Simulation summary

According to PET-MAD-S 1.6 (machine-learned potential), copper silver sulfide (AgCuS) (Cmcm) has a volume of 18 Å³ per atom. Experimentally, it has a volume of 18.00 Å³/atom (diffraction).

According to PBE, GeSi2O6 (C2) (ε_[001] = -2%, uniaxial) has a lowest optical phonon at the zone centre (negative if imaginary) of 114.5 cm⁻¹.

According to r2SCAN, ordered PdGe0.25Si0.75 (P21) has a density of 7.994 g/cm³, a mean distance to the nearest neighbour of 2.448 Å, a lattice constant a of 5.671 Å, a lattice constant b of 6.244 Å, a lattice constant c of 6.836 Å and a β of the conventional cell of 90.01 °.

At the HSE06@PBE level, Li5SbO5 (C2/m) (+3% uniaxial strain along [001], other dimensions held) shows a computed band gap of 4.7 eV.

According to r2SCAN, CuAu-ordered Ga0.5Al0.5N (P-4m2) has a computed band gap of 3.5 eV.

According to PBEsol, ordered Mg0.25Zn0.75S (P3m1) has an energy of formation of -1.0 eV per atom.

At the GFN1-xTB (tight binding) level, Ga2Al3P3As2 (R3m) (under biaxial strain of +1.5% in the (0001) plane, other dimensions fixed) shows an energy relative to the unstrained cell of 4.775 meV/atom and a mean in-plane stress, positive in tension of 2.230 GPa.

According to SevenNet-l3i5 (machine-learned potential), B2 cobalt monoaluminide has a longitudinal speed of sound in a polycrystal of 6.975 km/s, a transverse speed of sound in a polycrystal of 3.759 km/s and an elastic Debye temperature of 551.5 K. When it is measured, the Debye temperature is 630 K (calorimetric, adiabatic low-temperature calorimetry).

At the rev-vdW-DF2 level, CdCl2-type nickelous iodide shows a volume of 28 Å³ per atom.

According to vdW-DF-cx, Ru2FeNiSi8 (R3m) has a density of states within about 0.4 eV of the Fermi level of 0.458 states/eV per atom.

At the PBE level, TaNbCN (P4/mmm) (ε_[001] = +3%, uniaxial) shows a computed band gap of 0.0 eV.

At the PBE level, titanium orthosilicate (TiSiO4) (Pmc21) (remark: without LO-TO splitting) shows a top optical phonon of 1144 cm⁻¹.

At the r2SCAN level, TlCl (F-43m) shows a mean electron mass of 0.70 electron masses. In the lab, TlCl (Pm-3m) shows an electron mass of 0.56 m_e (polaron mass, low temperature, cyclotron resonance).

At the PBE level, ZrNi4Zn (F-43m) shows a density of states within about 0.2 eV of the Fermi level of 0.615 states/eV per atom.

According to PBE, Pb3Cd3STe5 (Pmmm) has a lattice constant a of 4.451 Å, a lattice constant b of 6.201 Å, a lattice constant c of 13.44 Å, a density of 7.290 g/cm³ and a mean distance to the nearest neighbour of 3.071 Å.

At the PBEsol level, Ru5PdGe2Si (Amm2) (at p = 3 GPa) shows a computed band gap of 0.0 eV.

According to PBE, HfW5N6 (P-31m) has a computed band gap of 0.0 eV.

At the SevenNet-l3i5 (machine-learned potential) level, tausonite (strontium titanium trioxide) (Pmmm initial structure) shows a volume of 12 Å³ per atom. In the lab, SrTiO3 (Pm-3m) shows a volume of 11.91 Å³/atom (diffraction).

At the PBE level, rock-salt hafnium(III) nitride shows a density of states within about 0.4 eV of the Fermi level of 0.299 states/eV per atom.

According to PBEsol, cobalt monoselenide (CoSe) (P63/mmc) has a density of states within about 0.2 eV of the Fermi level of 0.922 states/eV per atom and a mean Fermi velocity of 3.237 10⁵ m/s.

According to PBEsol, a 2D sheet of ordered W0.5Mo0.5Te2 has a work function of 4.5 eV.

According to SevenNet-0 (machine-learned potential), MoTiB2 (I41md) has a volume of 10 Å³ per atom.

At the PBEsol level, a 2D sheet of CaSnF2I2 (remark: doubtful) shows an electron affinity of 3.7 eV.

According to MACE-MPA-0 (machine-learned potential), P2O2Se (I4/mmm) (remark: without LO-TO splitting) has a top optical phonon of 400 cm⁻¹.